compound & symmetry & method & remark & result & experiment \\
\hline
Ba1 Ga1 Na1 Ni1 & Cmcm & PBEsol & - & net magnetic moment 0.0 μB per atom & - \\
Pt1 Sb1 Sr1 & P-6m2 & PBEsol & - & resistivity at 300 K 28 μΩ cm & - \\
Cl4 Cu1 Y1 & I4$_1$/a & HSE06 & - & calculated least direct gap 3.99 eV & - \\
K1 Ni2 Se2 & I4/mmm & r2SCAN+rVV10 & - & volume 20 Å³ per atom & volume 20.49 Å³/atom (300 K, diffraction) \\
CaCd3O4 & Pm-3m & r2SCAN+rVV10 & - & net magnetic moment 0.0 μB per atom & - \\
Be4PdO5 & P42/mmc & r²SCAN & - & volume 8 Å³ per atom & - \\
BiTiSbO6 & P-31c & HSE06 & without LO-TO splitting & highest zone-center phonon frequency 712 cm⁻¹ & - \\
Ca3 Cd4 & I4/mmm & PBEsol & - & phonon-limited resistivity at 300 K along the best direction 14.26 μΩ cm; ratio of the highest to the lowest resistivity by direction 1.33; phonon-limited resistivity at 77 K by Ziman's formula 3.35 μΩ cm; rise of the phonon-limited resistivity with temperature at 300 K 0.34 % per K; Drude lifetime of the electrons at 300 K 12.1 fs; plasma energy in PBEsol 5.10 eV & - \\
Cu1 Dy3 Se7 Si1 & P6$_3$ & r2SCAN+rVV10 & - & formation energy -1.6 eV per atom & - \\
Pt1 Y2 Zn1 & Fm-3m & r²SCAN & - & energy above competing phases 41 meV/atom; states at Fermi level 0.45 per eV per atom & - \\
Ag2FeGaS4 & I-4 & r2SCAN+rVV10 & - & mean electron effective mass 4.45 electron masses & - \\
Gd2SnO2Cl4 & P-3m1 & r2SCAN+rVV10 & - & quadrupole splitting of ¹¹⁹Sn 0.03 mm/s & - \\